DFT results

- orthorhombic HoCoO3: revPBE formation energy -2.13 eV per atom
- Cs3Cu2I5 (Pnma): HSEsol formation energy -1.18 eV per atom
- BaCu2GeS4 (P3121): r2SCAN+rVV10 formation energy -0.98 eV per atom
- LaNi (Cmcm): BEEF-vdW, with its ensemble's spread formation energy -0.36 eV per atom; vs experimental value: formation enthalpy = -49.6 kJ/mol, or -0.257 eV/atom (298 K, high temperature calorimetry)
- C15 LaRu2 (Fd-3m): RPBE formation energy -0.09 eV per atom
- defect chalcopyrite HgGa2S4 (I-4): GGA-PBE formation energy -0.55 eV per atom
- full-Heusler Co2VGa: optB86b-vdW formation energy -0.31 eV per atom; vs experimental value: formation enthalpy = -113 kJ/mol (at 298 K, by direct synthesis calorimetry)
- NaCl-type RbI: HSE formation energy -1.65 eV per atom; vs experimental value: formation enthalpy = -333.9 kJ/mol (B1, 298.15 K)
- B20 MnSi (P213): vdW-DF-cx formation energy -0.51 eV per atom; vs experimental value: formation enthalpy = -60 kJ/mol
- pyrochlore Sn2Ta2O7: PBE0 formation energy -2.23 eV per atom
- SnF4 (I4/mmm): OFR2 formation energy -2.36 eV per atom; vs experimental value: formation enthalpy = -1188 kJ/mol, or -2.463 eV/atom (298.15 K)
- SrBi2Nb2O9 (Cmc21): r2SCAN, corrected for spin-orbit coupling formation energy -2.43 eV per atom